First-principles data

Formula  Symmetry  System  Method  Remark  Result  lab value
TaVO5  I4mm  at 6 GPa  r2SCAN  -  volume per atom 16 A^3/atom  TaVO5 (Pnma) at ambient pressure: volume 16.19 Å³/atom (diffraction)
InS  -  2D sheet, +2.4% uniaxial strain along a shortest lattice vector  PBEsol  -  ionization potential (IP) 6.3 eV  -
monoclinic NbTaC2  Cm  +1% uniaxial strain along [001], other dimensions held  PBEsol  -  density of states within about 0.4 eV of the Fermi energy 0.340 states/eV per atom; strain energy per atom 2.028 meV/atom; uniaxial stress σ (positive in tension) 5.878 GPa  -
AlGaP2  P-4m2  -  PBE  -  elastic stiffness c13 56.61 GPa; elastic stiffness c33 124.2 GPa; elastic stiffness c44 62.31 GPa; Voigt-Reuss-Hill Poisson ratio ν_VRH 0.244; empirically predicted hardness HV 7.415 GPa; longitudinal sound speed in the polycrystalline material 6.778 km s⁻¹  -
tetragonal Ti2NbHfO8  P422  -1.6% biaxial strain in the (100) plane  PBEsol  -  total magnetic moment per atom 0.1 μ_B/atom  -
L10 ZnPt  P4/mmm  -  PET-OMat-S (machine-learned potential)  -  wavenumber of the lowest-lying optical phonon at the Brillouin zone centre (negative if imaginary) 150.5 cm^-1  -
monoclinic InAlSc2Y2N6  P2/m  -3% biaxial strain in the (001) plane  PET-OMAD-S+D3(BJ) (machine-learned potential)  -  volume per atom 11 A^3/atom  -
trigonal SnSi7  P3m1  -1% biaxial strain in the (0001) plane  PET-MAD-S 1.6 (machine-learned potential)  -  strain energy per atom 2.374 meV/atom; mean in-plane stress σ∥ (positive = tensile) -1.805 GPa  -
TiPdSi4  Amm2  on the lattice of TiNiSi4  r2SCAN  -  density of states within about 0.2 eV of the Fermi energy 0.516 states/eV per atom  -
tetragonal RuZrSr2O6  I4/m  -  PBE  -  formation enthalpy -2.5 eV atom⁻¹  -
scheelite HfGeO4  -  -1.5% biaxial strain in the (001) plane  PBEsol  doubtful  mh* (harmonic average over directions) 1.354 m_e; strain energy per atom 7.666 meV/atom  -
rhombohedral HfSiC2  R3m  -  PET-OMat-S (machine-learned potential)  -  wavenumber of the lowest-lying optical phonon at the Brillouin zone centre (negative if imaginary) 128.5 cm^-1  -
rhombohedral CrMgO2  R-3m  -  PET-OMat-S (machine-learned potential)  not the ground state  volume per atom 10 A^3/atom  -
cubic CoRh  Fd-3m  -  RPBE  doubtful: it includes the strain energy of another functional's geometry  formation enthalpy 0.1 eV atom⁻¹  -
tetragonal Zr3Si2  P4/mbm  -  PBE  -  density of states within about 0.2 eV of the Fermi energy 0.769 states/eV per atom  -
rock-salt VC  -  -  PBEsol  -  elastic stiffness c44 199.9 GPa; Voigt-Reuss-Hill Poisson ratio ν_VRH 0.217; longitudinal sound speed in the polycrystalline material 10.31 km s⁻¹; polycrystalline shear wave velocity 6.200 km s⁻¹; elastic-constant Debye temperature TD 991.2 K  Poisson's ratio 0.22 (298 K)
orthorhombic Fe2AsO5  Imma  -  CHGNet 0.3.0 (machine-learned potential)  -  volume per atom 13 A^3/atom  -
T-NbYO4  -  at 5 GPa  HSE06@PBE  -  theoretical min. direct gap 6.106 eV  NbYO4 (monoclinic fergusonite, C2/c) at ambient pressure: band gap 4.55 eV (powder, UV-vis diffuse reflectance)
In2AlGaMg2O8  Pm  +3% uniaxial strain along [001]  PBE  -  longest In–X distance (X = first-shell neighbor) 2.257 angstrom; average transverse strain -0.862 %  -
rhombohedral ZnGeN2  R3m  -1% uniaxial strain along [0001]  PBEsol  -  strain energy per atom 1.076 meV/atom; uniaxial stress σ (positive in tension) -2.864 GPa  -
MoO3  -  2D sheet, -1.6% biaxial strain in its plane  PBE  -  ⟨dNN⟩ 1.764 angstrom; geometric thickness (center to center of the outermost atoms) 6.541 angstrom; shortest Mo–neighbor distance in the first coordination shell 1.680 angstrom; longest Mo–X distance (X = first-shell neighbor) 2.130 angstrom  -
tetragonal TiO2  P42/nmc  on the lattice of ZrO2  HSE03  -  theoretical min. direct gap 3.164 eV  unstrained TiO2 (anatase, I41/amd): smallest direct gap 3.5 eV
hexagonal ZnAgN  P63/mmc  -  PBE  -  density of states within about 0.2 eV of the Fermi energy 0.138 states/eV per atom  -
trigonal Ag2AuSb  P3m1  -  r2SCAN  -  volume per atom 20 A^3/atom  -